1. Nd2CuO4 [I4/mmm]: PBEsol length of lattice vector a 3.892 Å, lattice parameter c 11.75 Å, ρ_calc 7.765 g/cm³, mean nearest-neighbor separation 2.146 Å [observed: a = 3.941, c = 12.163 Å (Nd2CuO4 type (T')), density = 7.3 g/cm³ (tetragonal)]
2. TiB [I41/amd]: optPBE-vdW density of states N(E) averaged over approximately EF ± 0.2 eV 0.571 states/eV per atom
3. AsKN2 [Fd-3m, cubic]: LDA computed E_gap 0.00 eV
4. Co2Cu7Sn3 [P3m1, trigonal]: r2SCAN magnetization M 0.22 μB/atom
5. LaNi2S4 [I4_1/a, tetragonal], ferromagnetic (001) planes stacked antiferromagnetically: optB88-vdW density of states N(E) averaged over approximately EF ± 0.4 eV 0.859 states/eV per atom, largest atomic spin magnetic moment 0.218 Bohr magnetons
6. CdPb5Se3Te3 [P3m1, trigonal]: PBEsol average electron effective mass 0.16 m_0
7. Hg2PbTe3 [P-3m1, trigonal], external pressure of 1 GPa: PBEsol+D3(BJ) mean atomic volume 27.3 Å3/atom
8. H6PdRb2 [Fm-3m, cubic], +1% (001) biaxial strain: mBJ (remark: doubtful) directional harmonic mean hole mass ⟨1/mh*⟩⁻¹ 4.956 m_0
9. Al2CuPtTi2 [P-6m2, hexagonal], uniaxial [1-100] strain of -0.8%: PBEsol density of states N(E) averaged over approximately EF ± 0.2 eV 0.835 states/eV per atom, strain energy 0.653 meV/atom, tension-positive uniaxial stress -1.693 GPa
10. AlB2Mn2 MAB phase, up-up-down spin configuration: PBEsol density of states N(E) averaged over approximately EF ± 0.4 eV 0.596 states/eV per atom, electron spin polarization in an energy window around EF 13.03 %, largest atomic spin magnetic moment 0.308 Bohr magnetons, energy difference ΔE with respect to the FM-initialised solution 0.000 meV per Mn atom [observed: AlB2Mn2 (Cmmm): ordered moment = 0.71 μB (for Mn, at 1.6 K, by neutron diffraction)]
11. Br2H2Si [C2/c, monoclinic], external pressure of 6 GPa: optB86b-vdW computed E_gap 4.36 eV
12. CoCu2Pd4Pt2 [Imm2, orthorhombic]: EAM (force field) Hill-averaged shear modulus GH 61.58 GPa, Young's modulus E in the Hill approximation 167.9 GPa, ν (Hill average) 0.363, polycrystalline P-wave velocity 4.593 km/s, transverse sound velocity vt of the polycrystalline aggregate 2.128 km/s, Debye temperature (elastic) 299.0 K
13. PdSe2Sn6 [P-62m, hexagonal]: PBEsol (remark: without LO-TO splitting) maximum zone-center phonon frequency (no LO-TO splitting) 156 cm^-1
14. C5H4N2O3Te2 [P-1, triclinic]: LDA mean atomic volume 12.5 Å3/atom
15. Mo2PtSe3Te3 [R3, rhombohedral]: PBEsol+DMFT maximum long-time d-shell magnetic moment in the paramagnetic phase 0.864 Bohr magnetons, highest instantaneous on-site magnetic moment of the d electrons 2.051 Bohr magnetons, effective mass enhancement 1.681
16. PoY [Fm-3m, cubic]: HSE06 density of states N(E) averaged over approximately EF ± 0.2 eV 0.548 states/eV per atom, mean magnitude of the group velocity on the Fermi surface 8.422 10⁵ m/s